Simulation summary

Pb2SnS3 (Immm), +1.5% biaxial strain in the (010) plane by PBEsol => volume 25.7 Å³/atom
AcScSO6 (P312) by optB88-vdW => hole mass (harmonic mean over directions) 1.301 m_e
CsKIn2Pb2 (P4mm) by HISS => lowest optical phonon at the zone centre (negative if imaginary) 13.53 cm⁻¹
MgTiGa2 (P4/mmm) by MS2 => formation energy -0.35 eV/atom
NbFe2In (Fm-3m) by MACE-MPA-0 (machine-learned potential) => formation energy 0.03 eV/atom
CaLa2Hg3 (P4/mmm) by PET-OMAD-S (machine-learned potential) => volume 27.4 Å³/atom
BiSbSTe2 (Cm) by r2SCAN+D3(BJ) => formation energy -0.25 eV/atom
wurtzite-derived Mg2PN3, +2% biaxial strain in the (100) plane by r2SCAN => static dielectric constant 9.5
ordered Mg0.8Cd0.2Te (I-4m2) by LDA => electron effective mass 0.15 m_e
ordered FeSi0.75Ge0.25 (Im-3m) by PBEsol => bulk modulus 246 GPa
Sb2Al3P5 (I-4m2), at 3 GPa by SCAN => calculated band gap 0.00 eV
cubic cadmium telluride, -2% biaxial strain in the (111) plane by GLLB-SC => calculated smallest direct gap 1.314 eV [experiment: unstrained CdTe (F-43m): band gap 1.44 eV]
HgGaSTe (P-3m1) by vdW-DF3-opt2 => volume 25.4 Å³/atom
Zr3In (P63/mmc) by PBEsol => formation energy -0.27 eV/atom
VNbGe4 (C2/m) by r2SCAN => mean distance from the Nb site to its 10 nearest neighbours 2.765 Å
CsCl-type iron monosilicide by r2SCAN => Poisson's ratio (Hill average) 0.291, longitudinal speed of sound in a polycrystal 8.058 km/s, transverse speed of sound in a polycrystal 4.372 km/s, elastic Debye temperature 670.7 K [experiment: FeSi (P213): Debye temperature 690 K (from elastic constants, ultrasonic elastic constants)]
ZrNbSe4 (P2/m) by LDA => formation energy -1.07 eV/atom
ordered Sn0.125Si0.875 (R3), +4.5% biaxial strain in the (0001) plane by LDA => energy relative to the unstrained cell 33.56 meV/atom, mean in-plane stress, positive in tension 5.827 GPa
RhGaS (Pmn21), +2% uniaxial strain along [010], other dimensions held by HISS => calculated smallest direct gap 1.190 eV, energy relative to the unstrained cell 5.303 meV/atom, uniaxial stress, positive in tension 5.245 GPa
Na2YbCl4 (I4/mmm) by HSE06 => formation energy -2.03 eV/atom
SrGaSb (P3m1) by PET-OMAD-S (machine-learned potential) (remark: without LO-TO splitting) => highest zone-center phonon 174 cm-1
MgNiCuZn (F-43m), at 7.5 GPa by PET-OMat-S (machine-learned potential) => volume 12.6 Å³/atom
Zn3SSeTe (Imm2) by PBEsol => lowest optical phonon at the zone centre (negative if imaginary) 55.19 cm⁻¹
MgMnSn (P4/nmm) by HSE06 => volume 22.1 Å³/atom